First-principles data

DFT-r2SCAN predicts that GaAl2Sb3 (Imm2) has a cell volume per atom of 29.3 Å^3/atom.
DFT (LDA) predicts that PbSnCl4 (P2/m) has a harmonic mean of the directional hole effective masses of 1.131 m0.
EAM (force field) gives L11 CoPt (R-3m) (remark: not the ground state) a cell volume per atom of 12.9 Å^3/atom. In the lab, CoPt (P4/mmm) shows a volume of 13.34 Å³/atom (diffraction).
DFT-PBE predicts that Na2Rb2PBr (P4mm) has a lowest optical phonon frequency at Γ (imaginary shown as negative) of 43.62 cm⁻¹.
DFT-PBEsol predicts that ZnGeN2 (R3m) (+1.6% isotropic strain within the (0001) plane) (remark: without LO-TO splitting) has a highest-frequency Γ mode without LO–TO splitting of 755 cm⁻¹. In the lab, unstrained ZnGeN2 (Pna21) shows a highest zone-centre phonon of 785.9 cm⁻¹ (single crystal, polarized micro-Raman).
HSE06@PBE gives SnZrS3Se (P3m1) (-0.75% isotropic strain within the (0001) plane) a calculated direct band gap of 2.180 eV.
DFT-PBEsol predicts that a sheet of ScAsSe2Te (on the lattice of ScSbSe2Te) has a calculated direct band gap of 1.212 eV.
DFT-PBEsol predicts that In2ZnSe4 (Aem2) has a cell length a of 8.023 Å, a cell length b of 8.031 Å, a cell parameter along the c axis of 11.46 Å, a density of 5.496 g/cm3 and an avg. NN distance r_NN of 2.516 Å. In the lab, In2ZnSe4 (defect chalcopyrite, I-4) shows a density of 5.44 g/cm³.